Calculated properties

| formula | space group | system | theory | remark | result | lab value |
|---|---|---|---|---|---|---|
| PtCuGa6 | P-6m2 | - | DFT-PBE | doubtful | density of electronic states g(E) within roughly 0.2 eV on either side of the Fermi level 0.406 states/eV per atom | - |
| SrCu2Sb2 (strontium copper antimonide) | #129 | (001)-plane biaxial strain: +0.5% | rev-vdW-DF2 | - | density of electronic states g(E) within roughly 0.2 eV on either side of the Fermi level 0.325 states/eV per atom; E_strain 0.376 meV/atom; avg. in-plane stress (+ = tension) 0.406 GPa | - |
| MnP-type FeP | - | - | DFT-PBEsol | doubtful | density of electronic states g(E) within roughly 0.2 eV on either side of the Fermi level 0.259 states/eV per atom | - |
| Y-Cd-Sn compound YCdSn2 | #38 | - | DFT-PBEsol | - | density of electronic states g(E) within roughly 0.2 eV on either side of the Fermi level 0.589 states/eV per atom; ⟨vF⟩ 5.092 10⁵ m/s | - |
| rhombohedral Cr2Se3 | - | (0001)-plane biaxial strain: -1.2% | DFT-r2SCAN | doubtful | density of electronic states g(E) within roughly 0.2 eV on either side of the Fermi level 0.070 states/eV per atom; spin polarization near EF 96.74 % | - |
| NaMnP (sodium manganese phosphide) | #129 | (100)-plane biaxial strain: -1.5% | DFT-PBEsol | - | density of electronic states g(E) within roughly 0.2 eV on either side of the Fermi level 0.507 states/eV per atom; spin polarization near EF -35.35 %; largest single-site spin moment (m_max) 1.293 Bohr magnetons; E_strain 1.213 meV/atom; avg. in-plane stress (+ = tension) -0.953 GPa | unstrained NaMnP (P4/nmm): ordered moment 3.63 μB (for Mn, at 15 K, by neutron diffraction) |
| Li2Br3 (lithium bromide) | #167 | - | WC | - | density of electronic states g(E) within roughly 0.2 eV on either side of the Fermi level 1.061 states/eV per atom | - |
| SiGe | I-4m2 | - | r²SCAN+SOC | - | density of electronic states g(E) within roughly 0.2 eV on either side of the Fermi level 0.335 states/eV per atom | - |
| TaW3Mo2 | Cm | -3% uniaxial strain along [010], other dimensions held | DFT-PBEsol | - | density of electronic states g(E) within roughly 0.2 eV on either side of the Fermi level 0.410 states/eV per atom; E_strain 22.43 meV/atom; longitudinal stress in uniaxial tension (+) or compression (−) -15.32 GPa | - |
| TaPtGe (tantalum platinum germanide) | #129 | at 4 GPa | DFT-PBE | - | density of electronic states g(E) within roughly 0.2 eV on either side of the Fermi level 0.672 states/eV per atom | - |
| rock-salt SnSb | - | uniaxial strain ε = -0.5% along [001] | DFT-PBEsol | - | density of electronic states g(E) within roughly 0.2 eV on either side of the Fermi level 0.443 states/eV per atom; ⟨vF⟩ 13.63 10⁵ m/s; E_strain 0.329 meV/atom; longitudinal stress in uniaxial tension (+) or compression (−) -0.742 GPa | - |
| NbMoN2 (niobium molybdenum nitride) | #164 | uniaxial strain ∥ [0001]: -3%, transverse dimensions constant | DFT (LDA) | - | density of electronic states g(E) within roughly 0.2 eV on either side of the Fermi level 0.359 states/eV per atom; E_strain 25.95 meV/atom; longitudinal stress in uniaxial tension (+) or compression (−) -27.98 GPa | - |
| La-In compound LaIn3 | #221 | - | DFT-PBEsol | - | density of electronic states g(E) within roughly 0.2 eV on either side of the Fermi level 0.525 states/eV per atom; orientationally averaged unscreened plasma frequency 5.819 eV; direction-averaged resistivity scaling figure of merit (ρ0λ) 11.97 10⁻¹⁶ Ω m² | - |
| VReTe4 (vanadium rhenium telluride) | #187 | at 0.5 GPa | DFT (LDA) | - | density of electronic states g(E) within roughly 0.2 eV on either side of the Fermi level 0.729 states/eV per atom; spin polarization near EF -29.26 %; largest single-site spin moment (m_max) 0.674 Bohr magnetons | - |
| Co-Ni-Cu compound CoNiCu | #156 | - | DFT-r2SCAN | - | density of electronic states g(E) within roughly 0.2 eV on either side of the Fermi level 0.926 states/eV per atom; ⟨vF⟩ 3.453 10⁵ m/s; spin polarization near EF -69.35 %; largest single-site spin moment (m_max) 1.896 Bohr magnetons | - |
| Cd2SeTe | R-3m | +2.4% biaxial strain in the (0001) plane, other dimensions held | DFT-PBEsol | - | density of electronic states g(E) within roughly 0.2 eV on either side of the Fermi level 0.355 states/eV per atom; ⟨vF⟩ 4.239 10⁵ m/s; E_strain 10.82 meV/atom; avg. in-plane stress (+ = tension) 2.956 GPa | - |
| RuMnSe4 (ruthenium manganese selenide) | #65 | - | DFT (LDA) | - | density of electronic states g(E) within roughly 0.2 eV on either side of the Fermi level 0.871 states/eV per atom; spin polarization near EF 15.83 %; largest single-site spin moment (m_max) 2.775 Bohr magnetons | - |
| PtSiCSn | #160 | using the PbSiCSn cell parameters | r²SCAN+rVV10 | doubtful | density of electronic states g(E) within roughly 0.2 eV on either side of the Fermi level 0.259 states/eV per atom | - |
| Sr2AlBiO6 (strontium aluminum bismuth oxide) | #123 | - | SCAN | doubtful | density of electronic states g(E) within roughly 0.2 eV on either side of the Fermi level 0.047 states/eV per atom | - |
| CsCl-type LaHg | #221 | - | WC | - | density of electronic states g(E) within roughly 0.2 eV on either side of the Fermi level 1.455 states/eV per atom; ⟨vF⟩ 3.140 10⁵ m/s | - |
| SrHfTe6 (strontium hafnium telluride) | - | atomically thin sheet | DFT-r2SCAN | - | density of electronic states g(E) within roughly 0.2 eV on either side of the Fermi level 0.340 states/eV per atom | - |
| AgGaTe2 (silver gallium telluride) | #160 | using the AgAlTe2 cell parameters | DFT-PBE | - | density of electronic states g(E) within roughly 0.2 eV on either side of the Fermi level 0.266 states/eV per atom; ⟨vF⟩ 3.270 10⁵ m/s | - |
| Rh | #225 | - | DFT-PBE | doubtful | density of electronic states g(E) within roughly 0.2 eV on either side of the Fermi level 1.367 states/eV per atom | - |
| SbAlAs2 | #156 | - | DFT-PBE | doubtful | density of electronic states g(E) within roughly 0.2 eV on either side of the Fermi level 0.141 states/eV per atom | - |